LiAl2VN4 (Pmn21) by HSE06 -> calculated band gap 3.84 eV
Fe7Ni3 intermetallic (C2/m, No. 12) by r2SCAN, from the optical spectrum -> plasma energy of the free electrons 6.34 eV
tungsten phosphide WP2 (Cmce, No. 64) by rev-vdW-DF2 -> formation energy 0.11 eV/atom
Ge5As5P16 (P-1) by r2SCAN+rVV10 -> calculated band gap 0.58 eV
InSnSbO6 (P4_2nm, No. 102), temperature: 300 by r²SCAN -> lattice thermal conductivity in its best direction at 300 K by the Boltzmann equation in r2SCAN 32.56 W/(m K), mean lattice thermal conductivity with one isotope of each element at 300 K by the Boltzmann equation in r2SCAN 28.51 W/(m K), share of the heat-carrying phonons' scattering that is by four-phonon collisions at 300 K by the Boltzmann equation in r2SCAN 4.0 %, free path beyond which half of the heat is carried at 300 K by the Boltzmann equation in r2SCAN 78.5 nm, lattice thermal conductivity along a at 300 K by the Boltzmann equation in r2SCAN 25.74 W/(m K), lattice thermal conductivity along b at 300 K by the Boltzmann equation in r2SCAN 25.74 W/(m K)
Nb3TeIBr3Cl3 (Cm, No. 8) by DD-r2SCANH with spin-orbit coupling -> excess of the least direct gap over the band gap by DD-r2SCANH 0.00 eV
Cu2GeO3 (Cm, No. 8) by HSE06 -> calculated band gap 1.88 eV
WP (I41md) by r²SCAN -> volume 14.5 Å³/atom [experimental value: WP (Pnma): volume 14.39 Å³/atom (diffraction)]
LiGa2 intermetallic (Imma, No. 74), (010) slab by r²SCAN -> surface energy 0.56 J/m2
Ti4GeV2O15 (C2/c) by r2SCAN+U -> density 4.47 g/cm³, energy above competing phases 39 meV/atom
Al2GeSe (I-42d, No. 122) by r2SCAN+rVV10 -> magnetic moment 0.00 μB/atom
thallium silver iodide TlAgI2 (I4/mcm, No. 140) by r2SCAN+rVV10 -> volume 33.1 Å³/atom [experimental value: volume 33.30 Å³/atom (diffraction)]